DFT results

Q: What does r2SCAN meta-GGA give for ordered Ga0.5Al0.5Sb in Pmc21?
A: The volume is 29.2 Å³ per atom.

Q: What does SevenNet-0 (machine-learned potential) give for IrO2 in P42/mnm?
A: The volume is 11.0 Å³ per atom.
Experimentally, it has a volume of 10.68 Å³/atom (diffraction).

Q: What does r2SCAN+D3(BJ) give for 1T-TiSe2 in P-3m1?
A: The volume is 21.8 Å³ per atom.
As measured, it has a volume of 21.80 Å³/atom (diffraction).

Task: estimate the rev-vdW-DF2 result for ordered SnS0.5Se0.5 in Amm2.
Answer: volume 25.5 Å³ per atom

Q: What does DFT (PBE) give for ordered Sr0.5Ca0.5CuSb in P-3m1?
A: The volume is 24.9 Å³ per atom.

Task: estimate the PET-MAD-S 1.6 (machine-learned potential) result for Mo2Ga5 in P4/mbm.
Answer: volume 15.6 Å³ per atom

Q: What does DFT-LDA give for Nb2WVO8 in P2/m?
A: The volume is 10.8 Å³ per atom.

Task: estimate the r2SCAN meta-GGA result for CaSn3S4 in Pm-3m.
Answer: volume 24.2 Å³ per atom

Q: What does PET-OMAD-S (machine-learned potential) give for ordered CdTe0.25Se0.75 in P-43m?
A: The volume is 29.6 Å³ per atom.

Q: What does DFT (PBEsol) give for LiInO2 in R-3m?
A: The volume is 10.9 Å³ per atom.

Q: What does DFT (PBE) give for SnGeO4 in I41md?
A: The volume is 11.2 Å³ per atom.

Q: What does SevenNet-l3i5 (machine-learned potential) give for ordered FeTe1.5S0.5 in Pm?
A: The volume is 19.6 Å³ per atom.